Calculated properties

crystal & space group & case & theory & remark & result & experiment \\
\hline
MgLi2 & Fd-3m & +1% biaxial strain in the (001) plane & MEAM (force field) & - & average volume per atom 20.8 Å³ per atom & - \\
As1 Ba2 O6 V1 & Pm, no. 6 & cell parameters taken from Ba$_{2}$SbVO$_{6}$ & PBEsol & - & ⟨d$_{NN}$⟩ 1.920 Å; mean bond length between the As site and its 4 nearest neighbours 1.930 Å & - \\
L12 trinickel silicide & - & +1% isotropic strain within the (001) plane & AM05 & - & mean magnitude of the group velocity on the Fermi surface 1.668 10⁵ m/s; energy relative to the unstrained structure 2.205 meV per atom; mean in-plane stress (negative in compression) 3.491 GPa & - \\
Hf1 S4 W1 & P$\bar{4}$m2, no. 115 & - & PBE & - & density of electronic states g(E) within roughly 0.2 eV on either side of the Fermi level 0.754 states/eV per atom & - \\
rock-salt LaSb & Fm-3m & - & PBE & - & average volume per atom 35.1 Å³ per atom & volume = 34.17 Å³/atom (diffraction) \\
Al1 Mn6 Sn1 & P$\bar{6}$m2, no. 187 & - & SCAN & not the ground state & magnetic moment 2.31 μ_B/atom & - \\
iron thiophosphate & C2/m, no. 12 & - & LDA & doubtful: it includes the strain energy of another functional's geometry & formation energy per atom -0.33 eV atom⁻¹ & - \\
Mn1 Ni1 Rh1 Sn1 & F$\bar{4}$3m, no. 216 & under an applied pressure of 20 GPa & PBEsol & - & density of electronic states g(E) within roughly 0.2 eV on either side of the Fermi level 0.696 states/eV per atom; mean magnitude of the group velocity on the Fermi surface 4.091 10⁵ m/s; spin polarisation near the Fermi level -31.59 %; max. atomic spin moment m$_{s}$ 3.428 Bohr magnetons & - \\
B2 Fe2 Y1 & I4/mmm, no. 139 & -1.5% isotropic strain within the (100) plane & PBE & - & density of electronic states g(E) within roughly 0.2 eV on either side of the Fermi level 0.731 states/eV per atom; spin polarisation near the Fermi level -43.64 %; max. atomic spin moment m$_{s}$ 0.711 Bohr magnetons; energy relative to the unstrained structure 4.830 meV per atom; mean in-plane stress (negative in compression) -4.219 GPa & - \\
Hf2SSe3 & P3m1 & - & HSE06@PBE & - & calculated band gap 1.02 eV & Hf2SSe3 (alloy, P-3m1): band gap = 1.35 eV (300 K, optical absorption edge) \\
ordered Hg$_{0.25}$Zn$_{0.75}$S & P3m1, no. 156 & +1% isotropic strain within the (10$\bar{1}$0) plane & PBEsol & - & energy relative to the unstrained structure 1.425 meV per atom; mean in-plane stress (negative in compression) 1.210 GPa & - \\
ordered In$_{0.5}$Ga$_{1.5}$BP$_{3}$ & P$\bar{4}$m2, no. 115 & - & PBEsol & - & hole effective mass (harmonic mean over directions) 0.241 m_0 & - \\
Al1 In2 N2 Sb1 & Imm2, no. 44 & - & PBE & - & density of electronic states g(E) within roughly 0.2 eV on either side of the Fermi level 0.254 states/eV per atom & - \\
Bi1 Sb1 Sn1 Te4 & - & freestanding sheet, +3% in-plane uniaxial strain perpendicular to the shortest lattice vector & PBEsol & - & hole effective mass (harmonic mean over directions) 0.384 m_0 & - \\
Si3C5 & P-43m & -2.25% biaxial strain in the (001) plane & PBE+D3 & - & energy relative to the unstrained structure 15.94 meV per atom; mean in-plane stress (negative in compression) -12.80 GPa & - \\
alpha-cristobalite-like carbon dioxide & - & - & PBEsol & - & hole effective mass (harmonic mean over directions) 1.403 m_0 & - \\
Sr3CaSi8 & R32 & - & PBE & - & formation energy per atom -0.36 eV atom⁻¹ & - \\
bcc columbium & - & - & WC & - & density of electronic states g(E) within roughly 0.2 eV on either side of the Fermi level 1.537 states/eV per atom; mean magnitude of the group velocity on the Fermi surface 5.543 10⁵ m/s & - \\
K2HN & R3m & - & SevenNet-0 (machine-learned potential) & - & average volume per atom 20.6 Å³ per atom & - \\
Mg1 Na2 Sn1 & P6$_{3}$/mmc, no. 194 & uniaxial strain ε = +2% along [0001] & WC & - & energy relative to the unstrained structure 1.294 meV per atom; uniaxial stress (+ tensile, − compressive) 0.693 GPa & - \\
Co1 Mn1 Ni6 & P4/mmm, no. 123 & uniaxial strain ε = +3% along [001] & PET-OMat-S (machine-learned potential) & - & average volume per atom 11.2 Å³ per atom & - \\
TaNb3As2P2 & Pmm2 & -2.4% biaxial strain in the (001) plane & r²SCAN & - & energy relative to the unstrained structure 22.73 meV per atom; mean in-plane stress (negative in compression) -9.077 GPa & - \\
Ba2RuNbO6 & P4/mmm & at 7.5 GPa & PBEsol & - & average volume per atom 12.6 Å³ per atom & - \\
Ba1 Nb3 O9 Sr2 & P4/mmm, no. 123 & +2.4% isotropic strain within the (110) plane & PBE & - & calculated band gap 0.00 eV & - \\